Simulation summary

Na4WO5 (sodium tungsten oxide) in P-1 was studied in DFT-PBE, where its volume equals 12 Å3/atom.

Within DFT-HSE06, Ca4IrO6 (calcium iridium oxide) in R-3c is found to have a calculated VBM–CBM gap of 1.4 eV.

Within DFT-r2SCAN, KRh2AsTe in P4/nmm is found to have a ΔE_f of -0.6 eV per atom.

Within r2SCAN+rVV10, Ca3Fe2O4Br2 in I4/mmm is found to have a volume of 16 Å3/atom.

Within DFT-r2SCAN, WNiP (tungsten nickel phosphide) in P-62m is found to have a density ρ of 12.45 g cm⁻³, an E_compound − E_competing phases of 52 meV/atom, a cohesive energy per atom of 5.69 eV per atom and a Fermi-level density of states of 0.80 per eV per atom.

VWN2 (vanadium tungsten nitride) in P6_3/mmc (no spin) was studied in DFT-r2SCAN, where its density ρ equals 11.56 g cm⁻³, its cohesive energy per atom equals 6.18 eV per atom and its Fermi-level density of states equals 0.63 per eV per atom.

anti-CdI2-type silver oxide was studied in r2SCAN+D4, where its volume equals 14 Å3/atom. As measured, Ag2O (Pn-3m) has a volume of 17.50 Å³/atom (diffraction).

Within r2SCAN+D4, POI3 in Pnma is found to have a ΔE_f of -0.6 eV per atom.

scandium metaphosphate in Cc was studied in DD-r2SCANH, where its E_g^dir − E_g (DD-r2SCANH) equals 0.00 eV.

Within DFT-r2SCAN, MnRuSb (manganese ruthenium antimonide) in F-43m is found to have a largest atom-resolved magnetic moment of 3.73 μ_B, a magnetisation μ_0M of 0.00 T, an absolute DOS spin polarization at E_F of 0.0 % and a lowest energy among non-FM spin configurations, referenced to FM of -161 meV per magnetic atom.

LiCaBi in Pnma was studied in r2SCAN+rVV10, where its density ρ equals 5.54 g cm⁻³, its E_compound − E_competing phases equals -85 meV/atom and its cohesive energy per atom equals 3.10 eV per atom.

Within optB86b-vdW, mercury selenide in Pnma is found to have a density ρ of 8.53 g cm⁻³ and an E_compound − E_competing phases of 44 meV/atom. In experiments on HgSe (cubic, F-43m), the density is 8.21 g/cm³ (298 K).